Computed values

We ran DFT-PBE on tetragonal La2CoO4 (I4/mmm, #139) (opposite spins on successive (110) layers) and found that its density is 7.127 g/cm³ and its mean distance to the nearest neighbour is 2.151 Å. We ran PBEsol+D3(BJ) on AgBr (F-43m, #216) (ε_biax = +0.5% in the (001) plane) and found that its volume is 27.9 Å³ per atom. Measurements on unstrained AgBr (Fm-3m) find a volume of 24.04 Å³/atom (diffraction). We ran GFN1-xTB (tight binding) on a sheet of WMoSe4 (+2.25% uniaxial strain along a shortest lattice vector) and found that its hole mass (harmonic mean over directions) is 0.954 m_e, its energy relative to the unstrained cell is 4.273 meV/atom and its uniaxial stress, positive in tension is 1.851 N/m. When Ti3CN2 (C2/m, #12) is calculated with DFT-PBEsol, the formation energy is -1.62 eV per atom. When a sheet of SnO (+1.2% uniaxial strain along a shortest lattice vector) is calculated with DFT-r2SCAN, the electron effective mass is 0.97 electron masses. We ran DFT-PBE on TiNbAl4 (P2, #3) (remark: doubtful: the result may have an error that comes from the set-up or the analysis) and found that its mean distance from the Ti site to its first shell of neighbours is 2.885 Å. When PbAl2ZrO6 (I-42m) is calculated with DFT-PBE, the volume is 10.6 Å³ per atom. When MnFeCo2Pt2Ni2 (P4/mmm, #123) is calculated with DFT-PBEsol, the magnetic moment is 1.37 μB per atom. When cubic CsO4Cl (ε_biax = +2.4% in the (111) plane) is calculated with rSCAN, the computed smallest direct gap is 6.004 eV. When RbLaSi4 (Pmmm) is calculated with DFT (LDA) (remark: doubtful: it includes the strain energy of another functional's geometry), the formation energy is -0.25 eV per atom. When 2H-AlP is calculated with PET-OMAD-S+D3(BJ) (machine-learned potential), the shear modulus (Hill average) is 40.37 GPa, the Young's modulus (Hill average) is 104.8 GPa, the elastic constant C11 is 145.9 GPa, the elastic constant C12 is 64.81 GPa, the elastic constant C13 is 47.03 GPa and the elastic constant C33 is 165.6 GPa. When rhombohedral SbI3 (ε_biax = +2% in the (0001) plane) is calculated with PBE+D3, the computed band gap is 1.92 eV. As measured, unstrained SbI3 (R-3) has a band gap of 2.3 eV.